r2SCAN+rVV10, harmonic gives WOCl4 in #79 (remark: without LO-TO splitting) a top zone-centre optical mode of 820 cm⁻¹.

PBE gives D022 TaAl3 an a of 3.858 Å and a unit-cell parameter c of 8.566 Å. Measurements on it find a = 3.84, c = 8.56 Å (DO22).

PBEsol gives orthorhombic IrSi a formation energy of -0.73 eV atom⁻¹. Experiment gives it a formation enthalpy of -0.694 eV/atom (298 K).

optB86b-vdW gives cubic perovskite SrGeO3 a C33 of 306 GPa, a C44 of 148 GPa and a C66 of 148 GPa.

HSEsol predicts that KY(TeO3)2 in #62 has a theoretical band gap of 4.15 eV.

RPBE gives zircon LuVO4 (remark: without LO-TO splitting) a top zone-centre optical mode of 863 cm⁻¹. Experimentally, it has a highest zone-centre phonon of 900 cm⁻¹ (single crystal, polarized micro-Raman spectroscopy).

revPBE predicts that 1T-VSe2 in #164 has a formation energy of -0.66 eV atom⁻¹.

LAK predicts that D8m Cr5Si3 has a cell volume per atom of 12.9 A^3/atom. When it is measured, the volume is 12.18 Å³/atom (diffraction).

HSEsol gives InF3 in #167 a formation energy of -2.67 eV atom⁻¹. In experiments on it, the formation enthalpy is -1189 kJ/mol.

r2SCANh gives cubic Y2O3 in Ia-3 an isotropic modulus of rigidity of 67.7 GPa, a Young's modulus (isotropic average) of 177 GPa, an isotropic Poisson's ratio of 0.306, a C11 of 227 GPa, a C12 of 114 GPa and a C13 of 114 GPa. Experiment gives it a shear modulus of 66.3 GPa (cubic), a Young's modulus of 165 GPa (cubic, ceramic), a Poisson's ratio of 0.3 (polycrystal, 99.99% dense, ultrasonic pulse-echo), a C11 of 224 GPa (cubic) and a C12 of 112.4 GPa (single crystal, 295 K, Brillouin spectroscopy).

r2SCAN+D3 predicts that ZnCr2O4 in Fd-3m (remark: the highest of several; with HSE06's ε∞) has an ω_LO(Γ) of 723 cm⁻¹.

HSE06 predicts that Bi2O2Se in #139 (on the r2SCAN structure) (remark: on the structure from r²SCAN, of the electrons alone, at long wavelengths) has a RI of 3.23 and a refractive index anisotropy (Δn) of 0.388.

HSE06+D3 gives inverse spinel Fe2TiO4 in #74 (remark: D3 may have made this false) a total magnetic moment per atom of 0.00 μ_B/atom. When Fe2TiO4 (ulvöspinel, Fd-3m) is measured, the saturation moment per atom is 0.029 μB (in a saturating field, approximate; weak net moment of a nominal antiferromagnet).

r2SCAN+rVV10 gives half-Heusler MnNiSb in F-43m a formation energy of -0.38 eV atom⁻¹.

r²SCAN predicts that Ni3TeO6 in #146 has a formation energy of -1.18 eV atom⁻¹. As measured, Ni3TeO6 (R3) has a formation enthalpy of -1265 kJ/mol (powder, 298 K, transpiration vapour pressure).

r²SCAN gives BaY2ZnO5 in #62 an electronic contribution to the dielectric constant of 4.18.

optB88-vdW predicts that KYbW2O8 in C2/c has an a of 10.707 Å, a b-axis length of 10.340 Å, a unit-cell parameter c of 7.522 Å and a β of 130.77 °.

optB88-vdW gives Zn4Si2O7(OH)2·H2O in #44 a formation energy of -1.84 eV atom⁻¹. Experimentally, it has a formation enthalpy of -3865 kJ/mol for Zn4Si2H4O10, or -2.003 eV/atom (298.15 K, melt solution calorimetry).

r2SCAN+rVV10 predicts that β-Mo2N has a total magnetic moment per atom of 0.00 μ_B/atom.

LAK predicts that hexagonal Ce2O3 (remark: in its own antiferromagnetic order) has a total magnetic moment per atom of 0.00 μ_B/atom.

HSE06+D3 predicts that Tl6SI4 in P4/mnc has an a of 9.007 Å and a unit-cell parameter c of 9.520 Å. In the lab, it shows a = 9.176, c = 9.588 Å (293 K, diffraction).

HSEsol gives KCu4AsS4 in #4 a theoretical band gap of 2.33 eV.

B3LYP predicts that dhcp La has a compression modulus of 26 GPa. Experimentally, it has a bulk modulus of 24.3 GPa (300 K).

optB88-vdW gives In2Te3 in Imm2 a formation energy of -0.28 eV atom⁻¹. Experiment gives In2Te3 (cubic, F-43m) a formation enthalpy of -191 kJ/mol.

AM05 predicts that perovskite MgNi3C has an a of 3.770 Å. In experiments on it, a = 3.812 Å (cubic anti-perovskite).

r2SCAN+U predicts that rutile FeF2 in P42/mnm has an a of 4.704 Å and a unit-cell parameter c of 3.322 Å. Experiment gives it a = 4.697, c = 3.309 Å (rutile).

LAK gives ThOSe in P4/nmm (on the r2SCAN structure) a theoretical band gap of 1.52 eV. Experimentally, ThOSe (P4/nmm) has a band gap of 1.65 eV (single crystal, single-crystal optical absorption).

PBE+D3 predicts that 1T-TiSe2 (remark: without LO-TO splitting) has a top zone-centre optical mode of 311 cm⁻¹.

B3LYP gives Na2In2GeSe6 in #9 a formation energy of -0.85 eV atom⁻¹.

r2SCAN+D4 predicts that Ce3Ga3Ge2O10S3 in P-62c has a Ce spin magnetic moment m_s of 0.94 Bohr magnetons.

rVV10 predicts that USi3 in Pm-3m has a total magnetic moment per atom of 0.00 μ_B/atom.

HSEsol gives Pb2V2O5(SeO3)2 in #2 a cell volume per atom of 13.7 A^3/atom. Measurements on it find a volume of 14.04 Å³/atom (293 K, diffraction).